Computed values

LaFeAl2O6 (space group I-42m)
functional: PET-OMat-S (machine-learned potential)
remark: not the ground state; without LO-TO splitting
top zone-centre optical mode: 745 1/cm

MoWS2Te2 (space group P-6m2), external pressure of 4 GPa
functional: PBE+D3(BJ)
atomic volume: 19.2 Å^3/atom

Bi5AsSe3Te3 (space group P3m1), biaxially strained by +1% in the (0001) plane
functional: PBE+D3(BJ)
unit cell dimension a: 4.285 Å
length of lattice vector c: 22.61 Å
calculated density: 8.035 g/cm3
mean distance to the closest neighbouring atom: 2.972 Å
d_min(Se–first shell): 2.771 Å
first-shell Se bond distance (max.): 3.100 Å

sinoite (Si2N2O), uniaxial strain ∥ [100]: +1%
functional: PBE
first-shell O bond distance (max.): 1.644 Å
avg. transverse strain ε_T: -0.232 %

NbTaK6O16 (space group C2), biaxially strained by -2% in the (001) plane
functional: MACE-MPA-0+D3(BJ) (machine-learned potential)
E_strain: 2.511 meV/atom
average in-plane stress (tensile positive): -1.317 GPa

c-Si
functional: GW (G0W0 from PBE)
calculated E_g: 1.13 eV
measured: band gap = 1.12 eV (diamond structure)

ZrSiO4 (space group P2)
functional: PBEsol
calculated E_g: 4.71 eV
measured: ZrSiO4 (I41/amd): band gap = 7.1 eV (estimate from synchrotron-excited luminescence spectra)

PdCs3F5 (space group P4/mbm)
functional: HSE06@PBE
calculated min. direct gap: 4.485 eV

ZrSiC2 (space group P63mc)
functional: PBE
atomic volume: 13.4 Å^3/atom

CrN (space group I4/mmm), biaxially strained by -2.4% in the (001) plane
functional: LDA
unit cell dimension a: 2.776 Å
length of lattice vector c: 4.043 Å
calculated density: 7.038 g/cm3
mean distance to the closest neighbouring atom: 1.963 Å
d_min(N–first shell): 1.963 Å
first-shell N bond distance (max.): 2.022 Å
measured: unstrained CrN (cubic, Fm-3m): density = 6.14 g/cm³ (theoretical density)

SnHfSi2O8 (space group I-4m2)
functional: HSE06@PBE
calculated min. direct gap: 4.758 eV

S2MoO9 (space group P4/mmm)
functional: PBE
calculated density: 3.588 g/cm3
mean distance to the closest neighbouring atom: 1.754 Å
unit cell dimension a: 3.673 Å
length of lattice vector c: 10.43 Å
⟨d⟩ from the S site to its 6 NNs: 1.785 Å

Hf2TiN3 (space group C2/m), +3.6% uniaxial strain along [001]
functional: PET-OMAD-S (machine-learned potential)
E_strain: 14.41 meV/atom
applied uniaxial stress (σ > 0 for tension): 11.60 GPa

Re2TiTa (space group P2/m)
functional: PBE
atomic volume: 15.8 Å^3/atom

c-BN, external pressure of 3 GPa
functional: HSE06@PBE
calculated min. direct gap: 10.59 eV
measured: BN (hexagonal (layered), P63/mmc): smallest direct gap = 6.42 eV (film, 300 K, photocurrent excitation spectroscopy)

B1 ZrN, biaxially strained by +3% in the (001) plane
functional: RPBE
atomic volume: 12.9 Å^3/atom
measured: unstrained ZrN (Fm-3m): volume = 11.99 Å³/atom (diffraction)